Simulation summary

CsCdTlF4 (I4mm) (on the lattice of CsMgTlF4) was studied in DFT-PBEsol, where its calculated band gap equals 3.3 eV.
Within MS-PBEl, Sr₃CaSO₃ (Amm2) (remark: doubtful) is found to have a conduction-band effective mass of 0.50 m_0.
Within RS-DDH, GaBrI₂ (Cm) is found to have a calculated band gap of 3.6 eV.
Within TPSSh, MgBe5S2Te4 (P3m1) (+3% uniaxial strain along [0001]) is found to have a calculated minimum direct band gap of 1.488 eV, an energy relative to the unstrained structure of 7.393 meV atom⁻¹ and a tension-positive uniaxial stress of 3.716 GPa.
Within DFT-PBEsol, Ni₅PtB₆ (Cm) is found to have an E_form of -0.1 eV atom⁻¹.
lutetium monosilicate (C2/c) was studied in hybrid DFT (HSE06), where its average volume per atom equals 11 A^3/atom. In experiments on Lu2SiO5 (P21/c), the volume is 12.04 Å³/atom (diffraction).
Y₆Al₂N (Fm-3m) was studied in PET-OMAD-S (machine-learned potential), where its aggregate compressional wave velocity V_P equals 5.053 km s⁻¹, its transverse wave speed c_T in a polycrystalline solid equals 2.993 km s⁻¹ and its Debye temperature (elastic) equals 342.8 K.
FrRuF₆ (R-3) was studied in PBEsol+SOC, where its magnetization M equals 0.4 μ_B/atom.
Within DFT (r2SCAN), ordered In₀.₂Ga₀.₈P (R3m) is found to have an E_form of -0.5 eV atom⁻¹.
Ir₃Au (R-3m) (+2% biaxial strain parallel to (0001)) was studied in DFT-PBEsol (remark: without LO-TO splitting), where its maximum zone-center phonon frequency (no LO-TO splitting) equals 204 cm-1.
Within OFR2, Zr₅Mo₂ (I4/mmm) is found to have a DOS near E_F (about ±0.2 eV) of 1.560 states/eV per atom.
Within DFT-PBEsol, ordered AgBTe₁.₅Se₀.₅ (C2) is found to have an average volume per atom of 22 A^3/atom.
Within r²SCAN+SOC, Li₂AgAs (P6₃/mmc) is found to have a DOS near E_F (about ±0.2 eV) of 0.045 states/eV per atom.
ordered Mg₀.₂Cd₀.₄Hg₀.₄Se (I-4m2) was studied in MACE-MPA-0 (machine-learned potential), where its bulk modulus K equals 39 GPa.
Within DFT-PBEsol, Y₃Pt₂Zn (P4/mmm) (lattice fixed to that of Y₃Co₂Zn) (remark: without LO-TO splitting) is found to have a maximum zone-center phonon frequency (no LO-TO splitting) of 204 cm-1.
ordered LiAlSe₁.₅Te₀.₅ (C2) was studied in DFT (r2SCAN), where its volumetric mass density equals 3.616 g/cm3, its mean nearest-neighbor separation equals 2.466 Å, its lattice parameter a equals 12.42 Å, its cell parameter along the b axis equals 5.950 Å, its length of lattice vector c equals 6.067 Å and its interaxial angle β in the conventional cell equals 117.7 deg.
hexagonal GaTe (P63/mmc) was studied in r²SCAN+D3(BJ), where its volumetric mass density equals 5.398 g/cm3, its mean nearest-neighbor separation equals 2.545 Å, its lattice parameter a equals 4.077 Å, its length of lattice vector c equals 16.87 Å and its average distance from the Te site to its 3 nearest neighbors equals 2.665 Å. When it is measured, a = 4.06, c = 16.96 Å (GaS type). When GaTe (monoclinic, C2/m) is measured, the density is 5.44 g/cm³.
Within AM05, BaIn₂ (Imma) (remark: doubtful: the average over energy may be far from the value at the Fermi level itself, and can even change the other way) is found to have a DOS near E_F (about ±0.4 eV) of 0.325 states/eV per atom.
omega-zirconium (P6/mmm) was studied in DFT (r2SCAN), where its average volume per atom equals 23 A^3/atom. When Zr (Im-3m) is measured, the volume is 23.72 Å³/atom (diffraction).
BaCrF6 (R-3m) (at 8 GPa) was studied in r²SCAN+rVV10, where its magnetization M equals 0.2 μ_B/atom.
Within DFT (LDA), InFeNAs (R3m) (remark: doubtful) is found to have an average volume per atom of 15 A^3/atom.
WReSSe₃ (Pmn2₁) was studied in rVV10, where its bulk modulus K equals 49 GPa.
Ti₃NbRu₄ (P4/mmm) was studied in DFT (r2SCAN), where its average volume per atom equals 15 A^3/atom.
NaAgHgSiTe₄ (I-4) was studied in DFT (LDA), where its conduction-band effective mass equals 0.08 m_0.
Hg4Se3Te (Cm) (on the lattice of Cd4Se3Te) was studied in DFT-PBEsol, where its mean nearest-neighbor separation equals 2.648 Å and its average distance from the Hg site to its 4 nearest neighbors equals 2.683 Å.
LaCu₄In (Cmmm) was studied in DFT-PBEsol, where its DOS near E_F (about ±0.2 eV) equals 0.544 states/eV per atom, its isotropic shear modulus μ (Hill approximation) equals 40.94 GPa, its polycrystalline Young's modulus (Hill) equals 108.4 GPa, its Drude ħω_p (rms average over x, y and z) equals 4.729 eV, its directionally averaged resistivity–mean free path product equals 11.57 10⁻¹⁶ Ω m² and its Poisson's ratio from the Hill-averaged bulk and shear moduli equals 0.324.
Within DFT (r2SCAN), CaCdOTe (P6₃mc) is found to have an average volume per atom of 24 A^3/atom.
Within hybrid DFT (HSE06), SrCu4P2 (R-3m) (remark: without LO-TO splitting) is found to have a maximum zone-center phonon frequency (no LO-TO splitting) of 293 cm-1.
LaYSe3 (Fdd2) was studied in DFT-PBEsol, where its aggregate compressional wave velocity V_P equals 3.645 km s⁻¹, its transverse wave speed c_T in a polycrystalline solid equals 2.028 km s⁻¹ and its Debye temperature (elastic) equals 214.3 K.
Within vdW-DF, Sn₂OH₂ (C2/m) (remark: without LO-TO splitting) is found to have a maximum zone-center phonon frequency (no LO-TO splitting) of 1251 cm-1.
Within DFT-PBEsol, AcAgOSe (P4/nmm) (+0.5% biaxial strain parallel to (110)) (remark: without LO-TO splitting) is found to have a maximum zone-center phonon frequency (no LO-TO splitting) of 416 cm-1.
Ba₂La₂O₂Se₂S (C2/m) was studied in hybrid DFT (HSE06), where its transverse wave speed c_T in a polycrystalline solid equals 2.090 km s⁻¹ and its Debye temperature (elastic) equals 230.7 K.